Simulation summary

1. CaCdGa3 in I-4m2: DFT (LDA) average volume per atom 20 Å³ per atom
2. rhombohedral Mn$_2$MoN in R$\bar{3}$m: N12 (remark: not the ground state) average volume per atom 11 Å³ per atom
3. cubic Pb$_2$FeAsO$_6$ in Fm$\bar{3}$m: DFT (PBEsol) (remark: not the ground state) average volume per atom 12 Å³ per atom
4. tetragonal BaYSe$_2$F in P4/mmm: mBEEF average volume per atom 28 Å³ per atom
5. VW3Se6Te2 in P-6m2: rev-vdW-DF2 average volume per atom 22 Å³ per atom
6. orthorhombic BiAsTe in Pnma: DFT (r2SCAN) average volume per atom 32 Å³ per atom
7. LiHf2Cl6 in P-31m: HISS average volume per atom 22 Å³ per atom
8. Hf2ZrTiSi4 in Pm, -1.5% uniaxial strain along [100]: DFT (PBEsol) average volume per atom 16 Å³ per atom
9. tetragonal TaNbNi in P4/nmm: DFT (PBEsol) average volume per atom 15 Å³ per atom
10. cubic BaNpO$_3$ in Pm$\bar{3}$m: DFT (r2SCAN) average volume per atom 17 Å³ per atom
11. tetragonal AgCuBi$_2$O$_2$Se$_2$ in P$\bar{4}$m2: DFT (PBEsol) average volume per atom 18 Å³ per atom
12. AlGeTaO6 in P42nm: MACE-MPA-0 (machine-learned potential) average volume per atom 10 Å³ per atom
13. cubic PtSbS in P2$_1$3, at p = 6 GPa: DFT (r2SCAN) average volume per atom 19 Å³ per atom
14. Cr3FeCo4 in Fmm2: DFT (r2SCAN) average volume per atom 10 Å³ per atom
15. triclinic Hf$_2$ZrSnS$_8$ in P$\bar{1}$, C2/m-type ordering: SevenNet-l3i5+D3(BJ) (machine-learned potential) average volume per atom 22 Å³ per atom
16. cubic Fe$_2$CoGe in F$\bar{4}$3m: DFT (PBEsol) average volume per atom 11 Å³ per atom
17. cubic Cr$_7$Ge in Pm$\bar{3}$: PET-OMat-S (machine-learned potential) average volume per atom 12 Å³ per atom
18. monoclinic LiCu$_7$O$_4$ in C2/m: DFT (r2SCAN) average volume per atom 13 Å³ per atom
19. CdMoF6 in R-3, -0.8% biaxial strain in the (0001) plane: DFT (r2SCAN) average volume per atom 15 Å³ per atom
20. tetragonal Ca$_2$Cu$_2$BiSb in P$\bar{4}$m2: hybrid DFT (HSE06) average volume per atom 24 Å³ per atom
21. monoclinic SiO$_2$ (silica) in Cc, +0.75% biaxial strain parallel to (001): non-SCC DFTB (tight binding) average volume per atom 15 Å³ per atom; vs measured: unstrained SiO2 (Cc): volume = 14.65 Å³/atom (diffraction)
22. Eu2BiSb2 in Immm: DFT (PBEsol) average volume per atom 30 Å³ per atom
23. In4GaN5 in R-3m: DFT (PBEsol) average volume per atom 12 Å³ per atom
24. ZnTe in P63/mmc, at 4 GPa: PET-OMAD-S (machine-learned potential) average volume per atom 26 Å³ per atom; vs measured: ZnTe (F-43m) at ambient pressure: volume = 28.22 Å³/atom (diffraction)
25. tetragonal Fe$_4$Co$_3$Pt in I4/mmm: DFT (PBEsol) average volume per atom 12 Å³ per atom
26. monoclinic Na2HgSnSSe3 in Cm: DFT (PBEsol) average volume per atom 27 Å³ per atom
27. orthorhombic Ta$_4$IrAg$_3$Al$_4$ in Amm2, at p = 10 GPa: DFT (r2SCAN) average volume per atom 15 Å³ per atom
28. monoclinic InSbTe$_2$ in C2/m, at p = 1 GPa: MACE-MPA-0 (machine-learned potential) average volume per atom 37 Å³ per atom
29. cubic HfFe$_5$ in F$\bar{4}$3m, -2% biaxial strain parallel to (001): DFT (r2SCAN) average volume per atom 13 Å³ per atom
30. Lu2ScAgO6 in P-1: DFT (PBEsol) average volume per atom 12 Å³ per atom
31. monoclinic Pb$_2$Hg$_2$SSe$_3$ in Cm: DFT (PBEsol) average volume per atom 26 Å³ per atom
32. trigonal MgCu$_2$F$_6$ in P$\bar{3}$1m: DFT (PBEsol) average volume per atom 11 Å³ per atom